At the DFT-PBEsol level, tetragonal SnPb4Se5 in I-4m2, No. 119 shows a theoretical density of 7.184 g/cc, a mean nearest-neighbor separation of 2.890 Å, a cell parameter a of 5.405 Å, a cell length c of 21.24 Å and a ⟨d⟩ from the Sn site to its 4 NNs of 2.826 Å.
According to SevenNet-l3i5 (machine-learned potential), C15 NbCr2 has an average volume per atom of 14.0 Å^3/atom. Experiment gives NbCr2 (Fd-3m) a volume of 14.13 Å³/atom (diffraction).
According to DFT-PBE, trigonal Mn7Pt15Zn6 in P-3m1, No. 164 has a cell parameter a of 5.531 Å and a cell length c of 15.80 Å.
At the PBE+D3(BJ) level, Sn4S7Se in P3m1 (+1.5% uniaxial strain along [0001]) shows an average volume per atom of 23.2 Å^3/atom.
According to DFT-PBEsol, AgCuIn4 in I422 has a DOS within ~0.2 eV of EF of 0.415 states/eV per atom.
At the DFT (LDA) level, monoclinic Sn2Sb2Se5 in Cm, No. 8 (uniaxial [100] strain of -3%) shows an average volume per atom of 26.4 Å^3/atom.
According to RPBE, rhombohedral Ni2HfTiO6 in R3, No. 146 has an E_form of -2.11 eV/atom.
At the HSE06@PBE level, tetragonal MgNb2O6 in P4_2/mnm, No. 136 shows a calculated electronic band gap of 4.16 eV. When MgNb2O6 (Pbcn) is measured, the optical gap is 4.2 eV (single crystal, 15 K, optical absorption edge).